Calculated properties

Zn3STe2 (C222) (-2.25% biaxial strain in the (001) plane) was studied in PBEsol, where its volume equals 21.9 Å³/atom. Within PET-OMat-S+D3(BJ) (machine-learned potential), C5N4 (R3c) is found to have a volume of 14.6 Å³/atom. tetragonal CuZnHgBTe₄ (I4̄) was studied in r²SCAN, where its volume equals 26.3 Å³/atom. Within MACE-MPA-0 (machine-learned potential), L12 TiPd₃ is found to have a volume of 15.1 Å³/atom. In experiments on TiPd3 (Pm-3m), the volume is 13.94 Å³/atom (diffraction). tetragonal CaScIn₆ (P4/mmm) was studied in N12, where its volume equals 23.4 Å³/atom. tetragonal Na₂BaSiSe₄ (I4̄2m) was studied in PBEsol, where its volume equals 27.5 Å³/atom. tetragonal MoCo₂Ti (I4̄m2) (under 10 GPa) was studied in EAM (force field), where its volume equals 13.0 Å³/atom. Within PET-OMat-S+D3(BJ) (machine-learned potential), monoclinic C₈H₁₈N₂O₄ (C2/m) (under 4 GPa) is found to have a volume of 6.9 Å³/atom. Measurements on C8H18N2O4 (C2/m) at ambient pressure find a volume of 8.38 Å³/atom (298 K, diffraction). hexagonal Mg₃S₂Te (P6₃mc) was studied in PBEsol, where its volume equals 25.7 Å³/atom. Within PBEsol, orthorhombic VCoGe (Pnma) ((001) plane strained biaxially by -2.4%) is found to have a volume of 12.1 Å³/atom. Within r²SCAN, tetragonal Ba₂Zn₇In (P4̄m2) is found to have a volume of 22.9 Å³/atom. Within r²SCAN, Ti2Ir7 (Fmmm) is found to have a volume of 15.2 Å³/atom. Within PBEsol, orthorhombic Pt₅ZnAl₂ (Cmmm) is found to have a volume of 14.3 Å³/atom. Within rev-vdW-DF2, RhO2 (R-3m) is found to have a volume of 11.7 Å³/atom. Within r²SCAN, rhombohedral InSnPS₆ (R3) is found to have a volume of 20.9 Å³/atom. Within PET-OMat-S (machine-learned potential), tetragonal FeNi₅ (P4/mmm) ((001) plane strained biaxially by +1%) is found to have a volume of 11.0 Å³/atom. C14H9I (Pnma) (at 3 GPa) was studied in vdW-DF2, where its volume equals 10.3 Å³/atom. In experiments on C14H9I (Pnma) at ambient pressure, the volume is 11.48 Å³/atom (293 K, diffraction). tetragonal Ru₈Si (I4/mmm) (under uniaxial strain of +1.2% in the [110] direction) was studied in r²SCAN, where its volume equals 13.5 Å³/atom. monoclinic Lu₂Si₂S₇ (C2/m) was studied in PBEsol, where its volume equals 23.0 Å³/atom. monoclinic Ba₂Si₃O₈ (P2₁) ((001) plane strained biaxially by -1.5%) was studied in PBEsol+D3(BJ) (remark: doubtful: the cell isn't fully relaxed), where its volume equals 14.7 Å³/atom. Experimentally, unstrained Ba2Si3O8 (P21) has a volume of 15.67 Å³/atom (diffraction). Within r²SCAN, rhombohedral In₃Al₂N₂P₃ (R3m) ((0001) plane strained biaxially by -2%) is found to have a volume of 18.7 Å³/atom. Within r2SCAN+D3(BJ)-ATM, monoclinic C₂N₄O₄S₃ (C2/c) is found to have a volume of 15.1 Å³/atom. In experiments on C2N4O4S3 (C2/c), the volume is 15.61 Å³/atom (293 K, diffraction). Within OFR2, orthorhombic NbSi₂ (Cmcm) is found to have a volume of 14.9 Å³/atom. Measurements on NbSi2 (P6222) find a volume of 14.60 Å³/atom (diffraction). Within MACE-MPA-0 (machine-learned potential), cubic Ba₄Al₆O₁₂S (I4̄3m) is found to have a volume of 19.3 Å³/atom. Mg3Y2Co2 (C2/m) was studied in r²SCAN, where its volume equals 20.5 Å³/atom. triclinic NaAgI₆ (P1̄) ((001) plane strained biaxially by -0.75%) was studied in LC-ωPBE (remark: doubtful: it relaxed to a cell whose proportions differ from the given one's by over 8%), where its volume equals 48.1 Å³/atom. Within vdW-DF-cx, monoclinic Na₂ScBiSe₂S₂ (P2/m) ((001) plane strained biaxially by +0.5%) is found to have a volume of 23.5 Å³/atom. Within PBEsol, rhombohedral ordered In₀.₅Ga₁.₅NAs (R3m) (under 4 GPa) (remark: doubtful: the cell's symmetry or starting geometry may have kept it from a lower structure) is found to have a volume of 17.0 Å³/atom. Within PBEsol, triclinic CdBiAsO₅ (P1̄) ((001) plane strained biaxially by -3%) is found to have a volume of 13.9 Å³/atom. monoclinic ordered GaAsSe₁.₅Te₁.₅ (P2/m) (under uniaxial strain of +1% in the [010] direction) was studied in r²SCAN, where its volume equals 26.0 Å³/atom. trigonal MgPbSnTe₃ (P3m1) (under uniaxial strain of -3% in the [0001] direction) was studied in PBEsol, where its volume equals 30.0 Å³/atom. Within r²SCAN, rhombohedral ZrV₃O₆ (R3̄) is found to have a volume of 12.0 Å³/atom.